Simulation summary

compound; symmetry; method; density of electronic states g(E) within roughly 0.2 eV on either side of the Fermi level [states/eV per atom]; spin polarisation near the Fermi level [%]; maximum site-projected spin moment [μB]; experiment
LaFeO3; Pm-3m; MS2; 0.735; -100; 0.849; LaFeO3 (Pnma): ordered moment = 3.77 μB (powder, for Fe, time-of-flight neutron diffraction)